Calculated properties

When MgGeO3 (Pbca) is measured, the optical gap is 5.68 eV (polycrystal, 295 K, diffuse reflectance). When MgGeO₃ ilmenite is calculated with AM05, the theoretical electronic band gap is 4.2 eV.
When a neutral O interstitial in Sr2CaIn2As4 in P-1 (36-atom cell) is calculated with DD-RSH-CAM+SOC, the theoretical largest energy gap near the Fermi level is 0.761 eV and the theoretical occupied-unoccupied gap is 0.761 eV.
We ran r2SCAN+SOC on In substituting for Bi (6-fold site) in laitakarite (Bi4Se3) in R-3m (1 in 16) (remark: doubtful: it includes the strain energy of another functional's geometry) and found that its ΔE_sub is -0.6 eV.
When a neutral Au-on-La antisite in LaAuS₂ in Pmma (32 atoms per supercell, pure elements as reference) is calculated with GGA-PBEsol, the E_form is 7.1 eV.